Computed values

## CoNiCuSi in F$\bar{4}$3m, Ni$_{\mathrm{Co}}^{0}$, 32-atom cell
r2SCAN meta-GGA results
density of states within about 0.4 eV of the Fermi level: 0.455 states/eV per atom
spin polarisation near the Fermi level: -12.17 %
net spin moment of the cell: 8.849 μB
largest spin moment on one atom: 1.424 μB

## Ca4MgSe5 in R-3m, neutral Mg-on-Ca antisite (site 2 of 2), 30-atom cell
r2SCAN meta-GGA results
mean outward shift of the defect site's first shell of neighbours: -0.109 Å
largest shift of a host atom: 0.127 Å

## VWSiC3 in Cm
PBEsol+DMFT results
largest lasting moment of a d shell in the paramagnet: 0.147 μB
largest instantaneous moment of a d shell: 1.685 μB
mass enhancement of the quasiparticles: 1.090

## MgBeSe$_2$ in I$\bar{4}$2d, (110) facet, 4.0 Å film
MS1 results
remark: doubtful: it includes the strain energy of another functional's geometry
surface energy: 0.4 J/m2

## MgHgZn$_2$TeSe$_3$ in Cm
HSE06 hybrid DFT results
theoretical band gap: 1.7 eV

## PbO in P6$_3$mc
TASK results
theoretical smallest direct gap: 3.193 eV
lab value: PbO (P4/nmm): smallest direct gap 2.84 eV (300 K, optical absorption)

## HfNbTi$_2$O$_8$ in Cmmm
HISS results
magnetic moment: 0.1 μB/atom

## ScTaO$_4$ in P2$_1$, (001) facet, 5.1 Å film
r2SCAN meta-GGA results
mean distance to the nearest neighbour: 1.970 Å
distance between the film's outermost nuclei: 4.268 Å
shortest distance between two atoms: 1.930 Å

## Ca$_2$Ir$_4$Ga$_3$Sn in P$\bar{4}$m2
AM05 results
density of states within about 0.4 eV of the Fermi level: 0.422 states/eV per atom

## tetragonal BeAg2SnS4 (100) in I-4, no. 82, film thickness 5.6 Å
PET-MAD-S 1.6 (machine-learned potential) results
surface energy: 0.6 J/m2

## GaAl$_3$AsSb$_3$ in P3m1
HSE06 hybrid DFT results
theoretical band gap: 0.2 eV

## KTaO$_3$ in Pm$\bar{3}$m, Ga$_{\mathrm{Ta}}$, 1 in 8
WC results
remark: doubtful: the moment doesn't fit the electron count, so bands are partly filled on this k-mesh
net spin moment of the cell: 1.344 μB
largest spin moment on one atom: 0.112 μB